DFT results

| formula | space group | system | functional | remark | result | measured |
|---|---|---|---|---|---|---|
| ScFe$_{12}$ | Immm, #71 | neutral vacant Fe site (site 2 of 3), 26-atom cell, Fe-rich | r2SCAN+rVV10 | doubtful: it includes the strain energy of another functional's geometry | defect formation energy 2.19 eV | - |
| orthorhombic CuGeO$_3$ | - | Zn incorporated on the Cu sublattice, 1 in 6 | DFT (r2SCAN) | not the ground state; doubtful: it includes the strain energy of another functional's geometry | substitution energy -1.66 eV | - |
| Au$_5$Cu$_6$Zn (001) surface | Immm, #71 | 11.8 Å film | hybrid DFT (HSE06) | doubtful: it includes the strain energy of another functional's geometry | surface energy 1.13 J/m² | - |
| YBiO$_3$ | R3c, #161 | Sb incorporated on the Bi sublattice, 1 in 6 | RS-DDH | - | calculated widest gap near the Fermi level 4.599 eV; calculated gap between filled and empty levels 4.599 eV | YBiO3 (defective fluorite-type cubic, Fm-3m): smallest direct gap 3.6 eV (film, spectroscopic ellipsometry and optical transmission) |